{"formula": "ordered LiGaSi0.5Ge1.5O6", "sg": "#1", "case": "with the lattice vectors of Li2Al2SiGe3O12", "xc": "RPBE", "remark": "doubtful", "reciprocal of the direction-averaged inverse hole effective mass [mₑ]": 4.018}
{"formula": "zinc-blende gallium(III) phosphide", "sg": "#216", "xc": "RPBE", "bulk modulus B [GPa]": 71, "experiment": "bulk modulus = 88.7 GPa (zincblende)"}
{"formula": "SnSi11", "sg": "P-4m2", "case": "+3% biaxial strain in the (001) plane", "xc": "PET-OMat-S (machine-learned potential)", "strain energy [meV/atom]": 16.19, "mean in-plane stress (negative in compression) [GPa]": 3.838}
{"formula": "W2TeO9", "sg": "#65", "case": "applied [100]–[001] shear of +1.5%", "xc": "PBE", "average nearest-neighbor distance [Å]": 1.917, "min. W–1NN distance [Å]": 1.915, "maximum first-shell W–neighbour separation r_max [Å]": 1.920}
{"formula": "CuNiCo", "sg": "#107", "xc": "EAM (force field)", "VRH shear modulus G [GPa]": 70.79, "Young's modulus E in the Hill approximation [GPa]": 184.6, "elastic constant C11 [GPa]": 278.8, "elastic constant C12 [GPa]": 64.76, "elastic constant C13 [GPa]": 129.8, "elastic constant C33 [GPa]": 207.6}
{"formula": "VSnSe4", "sg": "P2/m", "case": "-1.5% uniaxial strain along [010]", "xc": "rVV10", "remark": "doubtful", "strain energy [meV/atom]": 0.686}
{"formula": "Ti2Sn2S7Se", "case": "sheet, +3.2% uniaxial strain along a shortest lattice vector, other dimensions held", "xc": "PBEsol", "electron work function [eV]": 6.13}
{"formula": "titanium(IV) sulfide (TiS2)", "sg": "#164", "xc": "LDA", "lowest q = 0 optical phonon frequency ν_opt (minus sign if imaginary) [cm⁻¹]": 191.3}
{"formula": "MgCr2O4", "sg": "Cmc21", "case": "-0.5% uniaxial strain along [001]", "xc": "CHGNet 0.3.0 (machine-learned potential)", "atomic volume [A^3/atom]": 9.9, "experiment": "unstrained MgCr2O4 (Fd-3m): volume = 10.33 Å³/atom (diffraction)"}
{"formula": "ordered W0.75Mo0.25STe", "sg": "#6", "case": "[010] axis strained uniaxially by +2%", "xc": "r2SCAN+rVV10", "mean density of states in a window of roughly ±0.4 eV centred on EF [states/eV per atom]": 0.271}
{"formula": "AlFe2B2 MAB phase", "xc": "WC", "remark": "doubtful: it includes the strain energy of another functional's geometry", "formation enthalpy [eV atom⁻¹]": -0.43}
{"formula": "Sn2Ni2Cu3Ag", "sg": "#160", "xc": "MS2", "mean density of states in a window of roughly ±0.2 eV centred on EF [states/eV per atom]": 0.380}